Calculations on rhombohedral C4Cl3CoO4Pb [#146] with DD-RSH-CAM yield a theoretical lowest direct band-gap energy E_dir of 5.860 eV.

Calculations on vacancy-ordered double perovskite Rb2PtCl6 ((001) biaxial strain, ε = -0.5%) with CHGNet 0.3.0 (machine-learned potential) yield a volume of 29.0 Å^3/atom. As measured, unstrained Rb2PtCl6 (Fm-3m) has a volume of 26.81 Å³/atom (diffraction).

Calculations on In8Ga2AsPSb8 [C222] with DFT (r2SCAN) yield a theoretical bandgap energy of 0.00 eV.

With AM05, we obtain for ZrMnZn3Hg [R3m] (+0.8% uniaxial strain along [0001]) an average DOS within approximately ±0.2 eV of the Fermi level of 0.489 states/eV per atom, a spin polarization around the Fermi energy of -32.41 % and a largest atomic spin magnetic moment of 2.470 μ_B.

With DSH, we obtain for NaP3O8 [C2/m] (-3% uniaxial strain along [001], other dimensions held) a theoretical bandgap energy of 9.33 eV.

Calculations on orthorhombic Y5ScPt3Pd3 [#44] with r2SCAN+SOC yield a heat of formation of -1.10 eV atom⁻¹.

With DFT (LDA), we obtain for triclinic C14H10Br4FeS9 [#2] (at p = 4 GPa) a largest atomic spin magnetic moment of 3.482 μ_B.

Calculations on hexagonal Ir2Te [#194] with SevenNet-l3i5 (machine-learned potential) yield a heat of formation of 0.22 eV atom⁻¹.

With r2SCAN+D3(BJ), we obtain for monoclinic ordered WSe1.25S0.75 [#8] (remark: doubtful) an effective mass of electrons of 0.51 m₀.

With r2SCAN+rVV10, we obtain for monoclinic Co2FeNi6 [#12] an average DOS within approximately ±0.2 eV of the Fermi level of 0.848 states/eV per atom, a spin polarization around the Fermi energy of -68.97 % and a largest atomic spin magnetic moment of 3.032 μ_B.

With DFT (r2SCAN), we obtain for rhombohedral Mg2LuSbO6 [#146] a C13 of 96.56 GPa, a C33 of 262.3 GPa, a C44 of 96.96 GPa, an isotropic Poisson ratio (VRH) of 0.263, a vL (polycrystal) of 6.685 km s⁻¹ and a transverse sound velocity vt of the polycrystalline aggregate of 3.793 km s⁻¹.

With DFT (PBEsol), we obtain for tetragonal LaRuCoSi2 [#119] (remark: without LO-TO splitting) a highest Γ-point phonon frequency of 425 cm^-1.

Calculations on monoclinic HfNiSi3 [#10] ((100) plane strained biaxially by +1.6%, remaining dimensions unchanged) with DFT (r2SCAN) yield an average DOS within approximately ±0.2 eV of the Fermi level of 0.181 states/eV per atom, a strain energy of 9.255 meV/atom and a mean in-plane stress (negative in compression) of 6.104 GPa.

Calculations on cubic Ti3IrN [#221] with DFT (PBEsol) yield an isotropic Poisson ratio (VRH) of 0.317, a vL (polycrystal) of 6.356 km s⁻¹, a transverse sound velocity vt of the polycrystalline aggregate of 3.292 km s⁻¹ and a ΘD (elastic) of 464.3 K.

Calculations on rhombohedral CdGd3O [#166] (uniaxially strained by -2% along [0001]) with DFT (PBEsol) yield a theoretical bandgap energy of 0.00 eV.

With DFT (PBEsol), we obtain for monoclinic HfPt3Si4 [#6] a theoretical bandgap energy of 0.00 eV.

Calculations on orthorhombic Mn3NP [#63] (AFM stacking of FM (100) layers) with r2SCAN+rVV10 yield a volume of 11.8 Å^3/atom.

With DFT (r2SCAN), we obtain for rhombohedral NbW2Mo3Co7 [#160] a unit cell dimension a of 4.764 Å, a c-axis length of 25.77 Å, a ρ of 11.41 g cm⁻³ and an average distance from each atom to its closest neighbor of 2.485 Å.

With DFT (PBEsol), we obtain for tetragonal Mg2CuFeO3Se [#129] an average DOS within approximately ±0.4 eV of the Fermi level of 0.392 states/eV per atom, a spin polarization around the Fermi energy of -55.73 % and a largest atomic spin magnetic moment of 2.902 μ_B.

With SevenNet-l3i5 (machine-learned potential), we obtain for tetragonal LuGaAl2O6 [#123] a min. optical phonon freq. at Γ (imag. as negative) of -348.6 cm^-1.

With r2SCAN+rVV10, we obtain for monoclinic Ti8Si2C3N [#8] ([001]–[010] shear strain: +4.5%) a theoretical bandgap energy of 0.00 eV.

Calculations on tetragonal Sr4Hf3O10 [#139] ((110) biaxial strain, ε = -1%) with DFT (r2SCAN) yield a lattice strain perpendicular to the (110) planes of 0.718 %.

Calculations on monoclinic Na2LiCa6N3Se3 [#12] with DFT (LDA) (remark: doubtful: it includes the strain energy of another functional's geometry) yield a heat of formation of -1.27 eV atom⁻¹.

Calculations on triclinic FeCo3Pd [#1] (ordered variant in Cm) with HSE12 yield a theoretical bandgap energy of 0.00 eV.

With DFT (PBEsol), we obtain for K2LiBi [Cmcm] a unit cell dimension a of 10.60 Å, a b of 8.696 Å, a c-axis length of 6.312 Å, a ρ of 3.357 g cm⁻³ and an average distance from each atom to its closest neighbor of 3.178 Å.

With SevenNet-l3i5 (machine-learned potential), we obtain for HfZrRuNi [P4mm] (remark: without LO-TO splitting) a highest Γ-point phonon frequency of 213 cm^-1.

Calculations on CaMgGa4 [P6/mmm] (on the lattice of SrMgGa4) with DFT (PBEsol) yield an average DOS within approximately ±0.2 eV of the Fermi level of 0.404 states/eV per atom.

Calculations on Ba2PdSe [R-3m] with r2SCAN+rVV10 yield a volume of 35.0 Å^3/atom.

Calculations on trigonal WMo2S2Se2Te2 [#156] (ordered P3m1 structure with 4% unlike-atom pairs) with r2SCAN+rVV10 yield a ρ of 7.194 g cm⁻³, an average distance from each atom to its closest neighbor of 2.545 Å, a unit cell dimension a of 3.325 Å and a c-axis length of 41.13 Å.

With PBEsol+DMFT, we obtain for tetragonal MnNi2Al3 [#123] a largest long-lived d-shell local moment in the paramagnetic state of 2.562 μ_B and a largest instantaneous d-electron local moment of 2.979 μ_B.

Calculations on tetragonal Ag5FCl4 [#139] with DFT (r2SCAN) yield a unit cell dimension a of 8.997 Å, a c-axis length of 5.266 Å, a ρ of 5.455 g cm⁻³ and an average distance from each atom to its closest neighbor of 2.536 Å.

Calculations on Ti3Ge [Pm-3n] with hybrid DFT (HSE06) (remark: doubtful: it includes the strain energy of another functional's geometry) yield a heat of formation of -0.40 eV atom⁻¹.